## enargite-type Cu₃PSe₄, +0.5% biaxial strain in the (100) plane
PET-OMAD-S (machine-learned potential) results
volume: 20 Å³ per atom
experimental value: unstrained Cu3PSe4 (Pmn21): volume 20.45 Å³/atom (diffraction)

## HfAlC₂ [#123]
DFT (PBE) results
volume: 12 Å³ per atom

## FeB-type TiSi [#62]
r2SCAN meta-GGA results
volume: 15 Å³ per atom

## Pd2TeSeS2 [Pc], +3.6% uniaxial strain along [001]
r2SCAN meta-GGA results
volume: 24 Å³ per atom

## SnGeO₄ [#150]
PET-OMAD-S (machine-learned potential) results
volume: 20 Å³ per atom

## InSc3O6 [Pm], at 4 GPa
PET-OMAD-S+D3(BJ) (machine-learned potential) results
volume: 12 Å³ per atom

## WMoO₆ [#123], at 2.5 GPa
DFT (PBEsol) results
volume: 14 Å³ per atom

## Y₂In₃GaN₆ [#8]
r2SCAN meta-GGA results
volume: 16 Å³ per atom

## Sn₅Ge [#8], +1.2% biaxial strain in the (010) plane
DFT (PBE) results
volume: 35 Å³ per atom

## TaNb₂WC₂ [#156], -2% biaxial strain in the (0001) plane
MACE-MPA-0 (machine-learned potential) results
volume: 13 Å³ per atom

## NdNi₂Si₂ [#139]
PET-OMat-S (machine-learned potential) results
volume: 16 Å³ per atom
experimental value: volume 15.53 Å³/atom (diffraction)

## TiPdCo2Si4 [Pm], at 8 GPa
DFT (PBE) results
volume: 12 Å³ per atom